Simulation summary

* galena (lead sulfide) (space group Fm$\bar{3}$m): r2SCAN+rVV10 energy above the hull (EAH) 0.0 meV per atom, atomization energy per atom 3.76 eV/atom, density 7.58 g/cm^3, ΔE$_f$ with SOC -0.551 eV/atom; vs experimental value: cohesive energy 574.2 kJ/mol (298 K), density 7.6 g/cm³ (galena), formation enthalpy -100.4 kJ/mol (298 K)
* PON (space group I212121): r2SCAN energy above the hull (EAH) 0.0 meV per atom, atomization energy per atom 4.96 eV/atom, density 2.71 g/cm^3
* HfTiO$_4$ (hafnium titanate) (space group I$\bar{4}$m2): r2SCAN energy above the hull (EAH) 46 meV per atom, atomization energy per atom 7.25 eV/atom, density 6.33 g/cm^3, ΔE$_f$ with SOC -3.517 eV/atom; vs experimental value: HfTiO4 (Pbcn): density 7.21 g/cm³; HfTiO4 (orthorhombic alpha-PbO2 type, disordered, Pbcn): formation enthalpy -2034 kJ/mol, or -3.513 eV/atom (powder, 298 K, oxide-melt solution calorimetry with tabulated oxide enthalpies)
* FePO$_4$ (iron phosphate) (space group Pna2$_1$): r2SCAN+U energy above the hull (EAH) 27 meV per atom, density 2.64 g/cm^3; vs experimental value: FePO4 (phase not stated): density 3.04 g/cm³
* Na$_2$MnGeO$_4$ (space group Pc): r2SCAN+U energy above the hull (EAH) 0.0 meV per atom, density 3.56 g/cm^3
* KLu$_3$F$_{10}$ (space group P6$_3$mc): r2SCAN energy above the hull (EAH) 0.0 meV per atom, atomization energy per atom 5.85 eV/atom, density 6.86 g/cm^3
* ZrCuSiAs-type LaZnAsO: r2SCAN energy above the hull (EAH) 0.0 meV per atom, atomization energy per atom 4.86 eV/atom, density 6.43 g/cm^3
* SrLaVO$_4$ (space group I4mm): r2SCAN+U energy above the hull (EAH) 0.0 meV per atom, density 5.98 g/cm^3